First-principles data

formula & symmetry & experimental value & method & energy of formation [eV per atom] \\
\hline
Cs$_{8}$Li$_{4}$Ga$_{3}$AlAs$_{8}$ & C2, no. 5 & - & HSE06+D3 & -0.73 \\
LiAsTeO6 & R3 & - & r2SCAN & -1.27 \\
CoPd$_{5}$Te$_{4}$ & C2, no. 5 & - & PBEsol & -0.31 \\
ordered W$_{0.5}$Mo$_{0.5}$B$_{4}$ & P$\bar{6}$m2, no. 187 & - & r2SCAN & -0.25 \\
FeScSi$_{2}$O$_{7}$ & C2, no. 5 & - & r²SCAN+U & -2.98 \\
SbCNS3F6 & P-1 & - & r²SCAN+rVV10 & -1.39 \\
BaPbSeBrF & P4/nmm, no. 129 & - & optB86b-vdW & -2.13 \\
Sr3Nb4O12 & Im-3 & - & r2SCAN & -3.12 \\
barium orthotitanate & I4/mmm, no. 139 & Ba2TiO4 (P21/c): formation enthalpy = -3.321 eV per atom & r²SCAN+rVV10 & -3.35 \\
Na$_{4}$CuAgBi$_{2}$ & C2/m, no. 12 & - & r²SCAN+rVV10 & -0.30 \\
Sc$_{2}$Hf$_{3}$Ir$_{3}$Cu$_{2}$Sn$_{2}$Sb$_{3}$ & R3m, no. 160 & - & r2SCAN & -0.86 \\
MnIrTe$_{4}$ & P$\bar{3}$m1, no. 164 & - & r2SCAN & -0.35 \\
Mn4AlBi4 & I4/m & - & r2SCAN & -0.01 \\
Ba3BiO5 & Cm & - & r²SCAN+rVV10 & -2.40 \\
Rb$_{7}$Al$_{6}$Si$_{6}$ & I4/mmm, no. 139 & - & r²SCAN+rVV10 & -0.10 \\
Cu2HgSiTe2Se2 & C2 & - & r²SCAN+rVV10 & -0.22 \\
KDyO2 & R-3m & - & HSE06 & -2.83 \\
TaW$_{8}$ & R$\bar{3}$, no. 148 & - & r2SCAN & -0.05 \\
RbGaSe3 & C2/m & - & r²SCAN+rVV10 & -0.86 \\
YAlGeTe & P$\bar{3}$m1, no. 164 & - & r²SCAN+rVV10 & -0.84 \\
CaYNiGa$_{3}$ & P$\bar{4}$m2, no. 115 & - & PBEsol & -0.61 \\
Co$_{3}$MnNbTe$_{4}$ & Cm, no. 8 & - & r2SCAN & -0.21 \\
LiCd$_{2}$AlTe$_{4}$ & I$\bar{4}$2m, no. 121 & - & HSE06+D3 & -0.63 \\
Hf$_{5}$In$_{2}$B$_{8}$ & Immm, no. 71 & - & r2SCAN & -0.82 \\